Q: What does r²SCAN give for Pb5O6 in R3c?
A: The cell volume per atom is 17.8 A^3/atom.

Q: What does r²SCAN+D4 give for BiCu2S2SbSe2 in Pmn21?
A: The G is 25 GPa and the Young modulus is 65 GPa.

Q: What does r²SCAN give for AgBa2O5P in Pbcm?
A: The G is 26 GPa and the Young modulus is 67 GPa.

Q: What does r²SCAN give for Ir2Si in Fm-3m?
A: The net magnetization is 0.00 Bohr magnetons per atom.

Task: estimate the r²SCAN result for a neutral N monovacancy (V_N) in BInNNbO3 in P3.
Answer: change in net spin moment caused by a single vacancy 1 μB

Q: What does HSE give for AsGe3N7Si3 in P31c?
A: The calculated minimum direct energy gap is 4.02 eV, the calculated electronic band gap Eg with SOC included is 3.98 eV, the calculated density is 4.74 g cm⁻³ and the E_compound − E_competing phases is 150 meV atom⁻¹.

Task: estimate the r²SCAN result for IrO6Os2 (103) in P42/mnm.
Answer: surface energy per unit area 1.74 J m⁻²

Q: What does HSE give for As7BiGa8 in F-43m?
A: The net magnetization is 0.00 Bohr magnetons per atom.

Measurements on BiInO3 (Pna21) find a volume of 13.99 Å³/atom (diffraction).
Q: What does HSEsol give for perovskite BiInO3 in Pna21?
A: The cell volume per atom is 13.7 A^3/atom.

Experiment gives O4Pb3 (P42/mbc) a volume of 18.20 Å³/atom (293 K, diffraction).
Q: What does r²SCAN give for tetragonal O4Pb3?
A: The cell volume per atom is 18.8 A^3/atom.

Q: What does HSE give for MgO3Sn in Ibca?
A: The cell volume per atom is 11.5 A^3/atom.

Q: What does r²SCAN give for H2O4Rb2Ti (110) in C2/c?
A: The surface energy per unit area is 0.28 J m⁻².

Task: estimate the HSE result for CsTaW3O12 in R-3.
Answer: E_form -2.34 eV per atom

Q: What does r²SCAN give for B4FMgSc3 in P3m1 (remark: the magnetic order is undecided)?
A: The maximum on-site magnetic moment is 0.06 μB, the saturation magnetization is 0.02 T and the absolute DOS spin polarization at EF is 1 %.

Q: What does r²SCAN give for Co2Dy6Ga (110) in Immm?
A: The work function φ is 3.49 eV.

Q: What does r²SCAN+rVV10 give for Ba3O14 in C2/m?
A: The E_form is -1.14 eV per atom.

Task: estimate the r²SCAN result for Al3MgZr12 in P-6m2.
Answer: average vacancy-set energy 2.20 eV

Task: estimate the r²SCAN result for the (100) surface of CaO2 in Pa-3.
Answer: surface energy per unit area 0.73 J m⁻²

Task: estimate the r²SCAN+U result for Ce3(PO4)4 in P-1.
Answer: calculated density 4.65 g cm⁻³ and E_compound − E_competing phases 21 meV atom⁻¹

Task: estimate the HSE result for NaCaSnON in R3m.
Answer: calculated band gap Eg 2.52 eV

Task: estimate the r²SCAN result for In15O48Pb2Y15 (11-1) in P1.
Answer: surface energy per unit area 1.25 J m⁻²

Task: estimate the r²SCAN result for C27SmTa26 in Cm.
Answer: calculated density 13.89 g cm⁻³, E_compound − E_competing phases 116 meV atom⁻¹ and Fermi-level density of states 0.31 per eV per atom

Task: estimate the r²SCAN result for CaCdHf2O6 in Pmc21.
Answer: bulk modulus 179 GPa

Task: estimate the r²SCAN result for Dy2MgO6Si in P21/c.
Answer: calculated density 7.64 g cm⁻³

Q: What does r²SCAN+rVV10 give for Nb3S3Te (11-20) in P63/m?
A: The surface energy per unit area is 0.72 J m⁻².

Q: What does r²SCAN give for Ca2LiNZn (110) in P4/mmm?
A: The work function φ is 3.03 eV.

Q: What does r²SCAN give for cubic spinel O4V2Zn?
A: The bulk modulus is 197 GPa.

Task: estimate the r²SCAN+rVV10 result for In2SbSe2 in R-3m.
Answer: calculated density 5.51 g cm⁻³, E_compound − E_competing phases 17 meV atom⁻¹ and cohesion energy 3.20 eV per atom

Q: What does r²SCAN give for Cu6IrO8 in Immm?
A: The bulk modulus is 131 GPa.

Q: What does r²SCAN give for Sr2Pt2Al in Ibam?
A: The cell volume per atom is 26.7 A^3/atom.

Q: What does r²SCAN+rVV10 give for Bi7K3Na3Te14 (01-19) in P3m1?
A: The surface energy per unit area is 0.32 J m⁻².

Task: estimate the r²SCAN+rVV10 result for Ta5Se2 in I4/mmm.
Answer: cell volume per atom 18.8 A^3/atom